DFT results

- Fe3Ni2 [I4/mmm]: PBEsol calculated bandgap 0.0 eV
- Sc$_3$Ni$_6$Zn$_2$In [Immm, orthorhombic]: r²SCAN (remark: doubtful: the average over energy may be far from the value at the Fermi level itself, and can even change the other way) DOS within ~0.4 eV of E$_F$ 0.652 states/eV per atom
- Cd$_2$YSnN [P4/mmm, tetragonal]: LDA calculated bandgap 0.0 eV
- Zr$_4$S$_7$Te [R3m, rhombohedral], on the lattice of Sn4S7Te: HISS calculated bandgap 1.0 eV
- α-quartz SiO$_2$ [P3$_2$21, trigonal], -1% biaxial strain in the (0001) plane: non-SCC DFTB (tight binding) cell volume per atom 12 Å^3/atom; vs experiment: unstrained SiO2 (P3221): volume 13.03 Å³/atom (diffraction)
- Y$_3$PdAg$_2$ [P4/mmm, tetragonal], at 0.5 GPa: PBEsol cell volume per atom 22 Å^3/atom
- LiAlGe [F-43m], on the lattice of LiAlSi: revTPSS DOS within ~0.2 eV of E$_F$ 0.037 states/eV per atom
- LaIn [Cmcm]: r²SCAN (remark: without LO-TO splitting) top zone-centre optical mode 144 cm^-1
- ferroelectric LiTaO3 [R3c]: DD-PBE0 calculated smallest direct gap 5.819 eV; vs experiment: smallest direct gap 4.9 eV (298 K)
- Sc$_2$HfAu [P4/mmm, tetragonal]: LDA calculated bandgap 0.0 eV
- wurtzite CdS [P63mc], -1% uniaxial strain along [11-20]: Stillinger-Weber (force field) cell volume per atom 25 Å^3/atom; vs experiment: unstrained CdS (P63mc): volume 25.12 Å³/atom (diffraction)
- Ti$_4$Al [I4/m, tetragonal]: r2SCAN-L cell volume per atom 17 Å^3/atom